Hf3TiS8 (hafnium titanium sulfide), atomically thin sheet by TM -> ionisation energy 6.34 eV
rhombohedral V-Cr-Ru compound V2Cr3Ru in R-3m, no. 166 by LDA -> DOS near E_F (about ±0.2 eV) 1.660 states/eV per atom, highest spin moment of any atom 0.001 μB
V2Sn3S3Se7 in P3m1 by PBEsol+DMFT -> largest long-lived d-shell local moment in the paramagnetic state 1.401 μB, maximum instantaneous local moment of a d shell 2.086 μB, quasiparticle mass renormalization 2.184
rhombohedral SbS2H in R3m, no. 160 by HSE06+D3(BJ) -> atomic volume 15.0 A^3/atom
rhombohedral Pb2CoTeO6 in R-3, no. 148 by PET-OMat-S (machine-learned potential) -> atomic volume 13.4 A^3/atom [observed: Pb2CoTeO6 (Fm-3m): volume = 12.82 Å³/atom (diffraction)]
tetragonal Pt-Cu-Ag compound Pt8CuAg in P4/m, no. 83 by r²SCAN -> a 6.223 Å, lattice parameter c 3.902 Å, mass density 19.04 g/cc, mean nearest-neighbour distance 2.721 Å
tetragonal Zn7CuO8 (zinc copper oxide) in P4/mmm, no. 123, under biaxial strain of +2% in the (110) plane, other dimensions fixed by PBEsol+DMFT -> largest long-lived d-shell local moment in the paramagnetic state 0.929 μB, maximum instantaneous local moment of a d shell 0.966 μB
orthorhombic InS (indium sulfide) in Pnnm, no. 58, under +3% shear between [010] and [001] by GLLB-SC -> effective mass of electrons 0.39 m0 [observed: unstrained InS (orthorhombic, Pnnm): electron mass = 0.4 m_e]
LuAu2 in P6/mmm by PBEsol -> atomic volume 19.9 A^3/atom
tetragonal CaCu2GeSe4 in I-4, no. 82 by PET-OMat-S (machine-learned potential) (remark: without LO-TO splitting) -> ω_max(Γ) 242 cm⁻¹
tetragonal CuIn3Sb2S2 in P-4m2, no. 115 by r²SCAN -> atomic volume 27.7 A^3/atom
ZrCr2AlC2 in P63/mmc by PET-OMat-S (machine-learned potential) -> atomic volume 12.1 A^3/atom